Simulation summary

Task: estimate the PET-OMAD-S (machine-learned potential) result for SrSnNbTiO6 (space group F-43m) (-0.75% biaxial strain in the (001) plane).
Answer: E$_{strained}$ − E$_{unstrained}$ 1.683 meV atom⁻¹ and mean in-plane stress σ$_∥$ (positive = tensile) -2.909 GPa

Task: estimate the LDA (VWN) result for manganese(II) telluride (MnTe) (space group #194) (applied [0001]–[1$\bar{1}$00] shear of +1.5%).
Answer: magnetic moment per atom 0.0 μ_B/atom

Task: estimate the HSE06 result for ordered Ge$_{0.75}$Si$_{0.25}$ (space group #187).
Answer: calculated minimum direct band gap 0.905 eV

Task: estimate the PBEsol result for a free-standing 2D crystal of SnSeTe (fixed MoSeTe cell).
Answer: density of states within about 0.2 eV of the Fermi energy 0.364 states/eV per atom

Task: estimate the r²SCAN result for ordered Sc$_{0.25}$Ga$_{0.25}$Al$_{0.5}$N (space group #6).
Answer: mean atomic volume 12 Å3/atom

Task: estimate the PBEsol result for ordered Ga$_{0.2}$Al$_{0.8}$P (space group #160).
Answer: mean atomic volume 20 Å3/atom

Task: estimate the PET-OMAD-S+D3(BJ) (machine-learned potential) result for Hg4SeTe2S (space group Pm) (Pm order with 46% unlike pairs).
Answer: mean atomic volume 29 Å3/atom

Task: estimate the PBE result for ilmenite-type magnesium metagermanate (under uniaxial strain of +1.5% in the [11$\bar{2}$0] direction).
Answer: conduction-band effective mass 0.35 m0

Q: What does vdW-DF-C09 give for ScGaO3 (space group R3c)?
A: The conduction-band effective mass is 0.48 m0.

Task: estimate the PBEsol result for TiWN (space group #129).
Answer: bulk resistivity × MFP, c direction 39.23 10⁻¹⁶ Ω m²

Task: estimate the WC result for Y$_3$GaN$_4$ (space group #166).
Answer: formation energy from the elements -1.6 eV atom⁻¹

Task: estimate the PBE result for HfSc$_3$N$_4$ (space group #221).
Answer: lattice parameter along the a axis 4.512 Å, calculated density 6.676 g/cm^3, mean nearest-neighbour distance 2.256 Å, shortest Hf–neighbor distance in the first coordination shell 2.256 Å and longest Hf bond length in the first coordination shell 2.256 Å

Task: estimate the EAM (force field) result for PtNi$_2$ (space group #10) ((001) biaxial strain, ε$_∥$ = +1.5%, ε$_⊥$ = 0).
Answer: E$_{strained}$ − E$_{unstrained}$ 7.387 meV atom⁻¹ and mean in-plane stress σ$_∥$ (positive = tensile) 6.358 GPa

Q: What does PBE give for Sn$_2$Si$_3$Ge$_4$C (space group #156) (under 2 GPa)?
A: The mean atomic volume is 22 Å3/atom.

Task: estimate the rev-vdW-DF2 result for B$_2$NP (space group #187) (under 6 GPa).
Answer: orientationally averaged effective hole mass (harmonic average) 0.093 m0

Q: What does PBEsol give for Cd2MgS3 (space group P3m1) (+3.6% biaxial strain in the (0001) plane)?
A: The strain component in the direction normal to (0001) is -3.139 %.

When CuCrO2 (R-3m) is measured, the band gap is 3.2 eV.
Q: What does HSE06 give for cuprous chromite (CuCrO$_2$) (space group #12)?
A: The calculated VBM–CBM gap is 3.2 eV.

Q: What does PET-OMAD-S (machine-learned potential) give for hafnium monosilicide (HfSi) (space group #65) (remark: without LO-TO splitting)?
A: The highest phonon wavenumber at q = 0 (without LO–TO splitting) is 331 1/cm.

Task: estimate the MACE-MPA-0 (machine-learned potential) result for Al$_3$FeCo$_2$Ni$_2$ (space group #107) (under uniaxial strain of +1.6% in the [100] direction).
Answer: mean atomic volume 12 Å3/atom

Q: What does PBE give for ordered Ta$_{0.5}$Nb$_{0.5}$As$_{0.5}$P$_{0.5}$ (space group #44) ((010) biaxial strain, ε$_∥$ = -3.6%, ε$_⊥$ = 0)?
A: The density of states within about 0.2 eV of the Fermi energy is 0.137 states/eV per atom, the E$_{strained}$ − E$_{unstrained}$ is 57.92 meV atom⁻¹ and the mean in-plane stress σ$_∥$ (positive = tensile) is -16.72 GPa.

Q: What does LDA give for ScZnInO$_4$ (space group #160) (under biaxial strain of +3% in the (0001) plane)?
A: The mean atomic volume is 13 Å3/atom.

As measured, CsMnF3 (Pm-3m) has an ordered moment of 4.77 μB (for Mn, 10 K, neutron powder diffraction).
Q: What does r²SCAN give for cubic CsMnF3 (space group Pm-3m) (remark: not the ground state)?
A: The Hill-averaged shear modulus G$_H$ is 34.35 GPa, the E$_{VRH}$ is 88.82 GPa, the elastic modulus C$_{11}$ is 114.2 GPa, the elastic modulus C$_{12}$ is 50.12 GPa, the elastic modulus C$_{44}$ is 36.00 GPa and the maximum local spin moment is 4.633 Bohr magnetons.

When unstrained ZrO2 (P21/c) is measured, the band gap is 5.5 eV.
Q: What does HSE06@PBE give for monoclinic zirconium dioxide (under biaxial strain of +1.5% in the (001) plane)?
A: The calculated VBM–CBM gap is 5.5 eV.

Task: estimate the r2SCAN+D3(BJ)-ATM result for GdZnTl (space group #194).
Answer: magnetic moment per atom 2.5 μ_B/atom